Calculated properties

1. MnFeF5 (P4/n): r²SCAN+U computed least direct gap 2.77 eV
2. TbAuHg6 (Fm-3m): r2SCAN meta-GGA formation energy -0.10 eV/atom
3. CaN2Ti (P4/nmm): r2SCAN meta-GGA density 3.58 g/cm³, energy above competing phases -92 meV/atom, cohesive energy 5.73 eV/atom
4. FNSn (P4/nmm): r2SCAN meta-GGA density 6.34 g/cm³
5. H4RbTi (P4/mmm): r2SCAN meta-GGA formation energy -0.14 eV/atom
6. Au2O4Pb (I4_1/a): r²SCAN+rVV10 magnetic moment 0.00 μB/atom
7. CaCrF6Li (P-31c), element: Cr: PBEsol+U+V (U and V by linear response) largest moment of an atom by PBEsol+U+V 2.39 μB
8. BeH4Mg (Ama2): r2SCAN meta-GGA computed band gap 4.63 eV
9. Ni3Cu (R-3m), u: 7.3, double counting: fixed, kelvin: 600: PBEsol+DMFT at 600 K with U = 7.3 eV and a fixed double counting, paramagnetic paramagnet's gap by DMFT 0.0 eV, mass enhancement by DMFT 1.9, electronic heat capacity coefficient γ by DMFT, per formula unit 59.4 mJ/(mol K²), paramagnet's largest lasting local moment along one axis by DMFT 0.3 μB, largest instantaneous local moment along one axis by DMFT 1.04 μB
10. Th3P4-type As4Th3: HSE06 hybrid DFT computed least direct gap 0.74 eV [expt.: band gap = 0.43 eV (experimental value quoted from the Gmelin handbook)]
11. DySI (Pmmn): rev-vdW-DF2 formation energy -1.85 eV/atom
12. alpha-Bi2Mg3 (P-3m1): r²SCAN+rVV10 density 5.91 g/cm³, energy above competing phases -75 meV/atom, cohesive energy 2.42 eV/atom [expt.: density = 5.945 g/cm³ (298 K)]
13. PPd5Sn (P4/mmm): r2SCAN meta-GGA magnetic moment 0.00 μB/atom
14. CuLa2O4 (P4/nmm): r2SCAN meta-GGA density 6.89 g/cm³, energy above competing phases 15 meV/atom, cohesive energy 6.16 eV/atom [expt.: CuLa2O4 (Cmce): density = 7.03 g/cm³ (single crystal, annealed in N2)]
15. C2GdNi (Amm2): DFT-LDA formation energy -0.40 eV/atom
16. zircon-type NdO4V: r2SCAN meta-GGA volume 14.5 Å³/atom [expt.: volume = 14.39 Å³/atom (diffraction)]
17. AsRbZn (P-6m2): r2SCAN meta-GGA volume 28.4 Å³/atom
18. BiCsO2 (P2_1/c): r²SCAN+rVV10 formation energy -1.47 eV/atom
19. NiO3Rb3 (Imm2): r2SCAN meta-GGA magnetic moment 0.00 μB/atom
20. TlBa2TaO6 (Fm-3m): r2SCAN meta-GGA formation energy -2.67 eV/atom
21. BiFS (R3m): HSE06+D3 volume 20.8 Å³/atom
22. F12Fe3Li5 (P1): r²SCAN+U formation energy -2.86 eV/atom
23. CoCuLa2O6 (R-3): r2SCAN meta-GGA shear modulus 82 GPa, Young's modulus 213 GPa
24. CrBO3 (R-3c): r²SCAN+U volume 8.7 Å³/atom [expt.: volume = 8.59 Å³/atom (diffraction)]